DFT results

In4GaAsSb4 (R-3m, rhombohedral) (at 0.5 GPa) was studied in PBEsol, where its density of states within about 0.2 eV of the Fermi level equals 0.578 states/eV per atom.
Within optB88-vdW, SrIr2 (Fd-3m) is found to have a density of states within about 0.2 eV of the Fermi level of 1.040 states/eV per atom.
HfZrO4 (Pc) was studied in PBEsol, where its volume equals 11.1 Å³/atom.
H12CuSnN2O6 (P-1, triclinic) was studied in r²SCAN+D3(BJ) (remark: doubtful), where its hole mass (harmonic mean over directions) equals 2.643 m_e.
Within PBE, Tl2ClBr (P4/mmm, tetragonal) is found to have a volume of 31.4 Å³/atom.
BAlAsBi (R3m, rhombohedral) was studied in PBEsol+D3, where its hole mass (harmonic mean over directions) equals 0.111 m_e.
SbNi3O6 (R3, rhombohedral) was studied in PBE+U, where its lattice constant a equals 5.139 Å and its lattice constant c equals 13.94 Å.
Within PET-MAD-S 1.6 (machine-learned potential), zinc-blende ZnO is found to have a volume of 11.8 Å³/atom. As measured, ZnO (P63mc) has a volume of 11.90 Å³/atom (293 K, diffraction).
Mo2Se3Te (Pmm2) (-1.5% biaxial strain in the (010) plane) was studied in LDA, where its theoretical band gap equals 0.50 eV. In the lab, Mo2Se3Te (alloy, P63/mmc) shows an optical gap of 1.42 eV (1 layer, photoluminescence peak).
Within PBE, Ta3AlC2 MAX phase (-1.2% biaxial strain in the (10-10) plane) is found to have a lattice constant c of 19.03 Å, a density of 12.51 g/cm³, a mean distance to the nearest neighbour of 2.292 Å, a shortest distance from Al to its first shell of neighbours of 2.829 Å, a longest distance from Al to its first shell of neighbours of 3.108 Å and a strain normal to the (10-10) plane of 0.725 %. In the lab, unstrained Ta3AlC2 (P63/mmc) shows a = 3.1, c = 19.2 Å (293 K, diffraction) and a density of 12.2 g/cm³ (theoretical density from lattice parameters).
Al3PAs2 (P3m1, trigonal) was studied in r²SCAN+rVV10, where its theoretical smallest direct gap equals 2.760 eV.
MoTeBr (F-43m, cubic) was studied in PBE, where its mean electron effective mass equals 0.87 m_e.
Ca2CuGe (Amm2) was studied in PBE (remark: doubtful: it includes the strain energy of another functional's geometry), where its formation energy equals -0.38 eV/atom.
tetragonal silver(II) oxide (-1.5% biaxial strain in the (100) plane) was studied in PBEsol, where its lattice constant c equals 9.095 Å, its density equals 7.888 g/cm³, its mean distance to the nearest neighbour equals 2.046 Å, its shortest distance from O to its first shell of neighbours equals 2.026 Å, its longest distance from O to its first shell of neighbours equals 2.106 Å and its strain normal to the (100) plane equals 2.110 %. In the lab, unstrained AgO (P21/c) shows a density of 7.4 g/cm³ (pycnometer). In the lab, unstrained AgO (tetragonal, I41/a) shows a = 6.833, c = 9.122 Å (neutron powder diffraction).
MnCoNi2B2 (Fmm2, orthorhombic) was studied in WC, where its net magnetic moment equals 0.47 μB/atom.
Pb6SeTe5 (P2/m, monoclinic) was studied in PET-MAD-S 1.6 (machine-learned potential), where its formation energy equals -0.55 eV/atom.